With vdW-DF2, we obtain for trigonal Al1 Co2 Ge2 (space group P-3m1) (-2% equibiaxial strain in (0001)) a density of states within about 0.2 eV of the Fermi level of 0.382 states/eV per atom, an energy relative to the unstrained cell of 5.582 meV/atom and a mean in-plane stress, positive in tension of -3.107 GPa. Experiment gives FePd3 (Cu3Au type, Pm-3m) at ambient pressure an ordered moment of 2.73 μB (for Fe, 300 K, neutron diffraction and magnetization). Calculations on L12 FePd3 (under 2.5 GPa pressure) with r²SCAN+SOC yield a density of states within about 0.2 eV of the Fermi level of 0.639 states/eV per atom, a largest spin moment on one atom of 3.491 μB and a largest orbital moment on one atom, in size of 0.060 μB. Calculations on tetragonal Cu2 Mg1 Y1 (space group P4/mmm) (lattice fixed to that of MgScCu2) with WC yield a density of states within about 0.2 eV of the Fermi level of 0.548 states/eV per atom and a mean Fermi velocity of 5.563 10⁵ m/s. Calculations on NbRu3 (space group P63/mmc) (on the lattice of VRu3) with LDA yield a density of states within about 0.2 eV of the Fermi level of 1.181 states/eV per atom. Calculations on TiRhCu4 (space group F-43m) with HSE06 yield a density of states within about 0.2 eV of the Fermi level of 0.606 states/eV per atom. Calculations on tetragonal Mo1 Pt6 Zn1 (space group P4/mmm) (lattice fixed to that of MgMoPt6) with SOGGA yield a density of states within about 0.2 eV of the Fermi level of 0.665 states/eV per atom. Calculations on tetragonal Nb1 Pd2 Ti1 (space group P4/mmm) with GGA-PBEsol yield a density of states within about 0.2 eV of the Fermi level of 1.003 states/eV per atom, a mean Fermi velocity of 4.160 10⁵ m/s, a shear modulus (Hill average) of 71.38 GPa, a Young's modulus (Hill average) of 190.8 GPa, an elastic constant C11 of 232.3 GPa and an elastic constant C12 of 184.2 GPa. Calculations on orthorhombic Al4 Pd1 Ru3 (space group Pmmm) with HSEsol yield a density of states within about 0.2 eV of the Fermi level of 0.229 states/eV per atom. Calculations on tetragonal Hf2 N3 Zr2 (space group I4/mmm) with r²SCAN yield a density of states within about 0.2 eV of the Fermi level of 0.445 states/eV per atom. As measured, Si2 V1 (P6222) has a plasma energy of 2.75 eV (Drude fit to optical constants). With r²SCAN, we obtain for orthorhombic Si2 V1 (space group Fddd) a density of states within about 0.2 eV of the Fermi level of 0.423 states/eV per atom, a Drude plasma energy (mean over directions) of 3.162 eV, a resistivity times mean free path, ρλ (mean over directions) of 17.52 10⁻¹⁶ Ω m² and an energy relative to the P6422 structure of 25.80 meV/atom. With optB86b-vdW, we obtain for monoclinic Ag4 Sc1 Y1 (space group C2/m) a density of states within about 0.2 eV of the Fermi level of 0.425 states/eV per atom. Calculations on monoclinic Ag1 La2 Rh2 (space group P2/m) (+2.4% biaxial strain in (001), no Poisson relaxation) with r²SCAN yield a density of states within about 0.2 eV of the Fermi level of 0.540 states/eV per atom, an energy relative to the unstrained cell of 15.48 meV/atom and a mean in-plane stress, positive in tension of 4.008 GPa. Calculations on rhombohedral F1 Ti1 (space group R-3m) (+1% equibiaxial strain in (0001)) with HSE06+D3(BJ) (remark: doubtful: the average over energy may be far from the value at the Fermi level itself, and can even change the other way) yield a density of states within about 0.2 eV of the Fermi level of 0.162 states/eV per atom and a mean Fermi velocity of 1.295 10⁵ m/s. With HSE06, we obtain for Ni2Ge (space group P63/mmc) (-2% biaxial strain in the (0001) plane) a density of states within about 0.2 eV of the Fermi level of 0.385 states/eV per atom, an energy relative to the unstrained cell of 12.74 meV/atom and a mean in-plane stress, positive in tension of -8.869 GPa. Calculations on tetragonal Hf1 Si1 Ta1 (space group P4/nmm) with PBEsol+SOC yield a density of states within about 0.2 eV of the Fermi level of 0.412 states/eV per atom. With HSE06, we obtain for trigonal Al1 Co2 Si2 (space group P-3m1) (+2% equibiaxial strain in (0001)) a density of states within about 0.2 eV of the Fermi level of 0.238 states/eV per atom, an energy relative to the unstrained cell of 10.83 meV/atom and a mean in-plane stress, positive in tension of 7.095 GPa. With MN15-L, we obtain for monoclinic Mo1 S3 Se1 Ti1 (space group Cm) (lattice fixed to that of TiZrS3Se) a density of states within about 0.2 eV of the Fermi level of 0.286 states/eV per atom, a spin polarisation near the Fermi level of 99.56 % and a largest spin moment on one atom of 2.070 μB. With HSE06, we obtain for rhombohedral C2 Ti3 (space group R-3m) a density of states within about 0.2 eV of the Fermi level of 0.383 states/eV per atom. Calculations on orthorhombic Al1 C4 Hf2 Ta1 (space group Pmmm) with optPBE-vdW yield a density of states within about 0.2 eV of the Fermi level of 0.131 states/eV per atom. With PBEsol+SOC, we obtain for tetragonal Mo2 Ta1 W2 (space group I4/mmm) a density of states within about 0.2 eV of the Fermi level of 0.364 states/eV per atom. Calculations on cubic Rh1 Ti3 (space group Pm-3n) with MS-PBEl yield a density of states within about 0.2 eV of the Fermi level of 1.420 states/eV per atom. With LDA, we obtain for cubic Ga7 Zr1 (space group Fm-3m) (remark: doubtful) a density of states within about 0.2 eV of the Fermi level of 0.485 states/eV per atom. With r²SCAN+SOC, we obtain for rock-salt ZnTe a density of states within about 0.2 eV of the Fermi level of 0.498 states/eV per atom. With r²SCAN, we obtain for FeCu4S4 (space group I-42m) (+3% uniaxial strain along [001], other dimensions held) a density of states within about 0.2 eV of the Fermi level of 0.347 states/eV per atom, a spin polarisation near the Fermi level of 87.61 %, a largest spin moment on one atom of 3.310 μB, an energy relative to the unstrained cell of 5.259 meV/atom and a uniaxial stress, positive in tension of 3.252 GPa.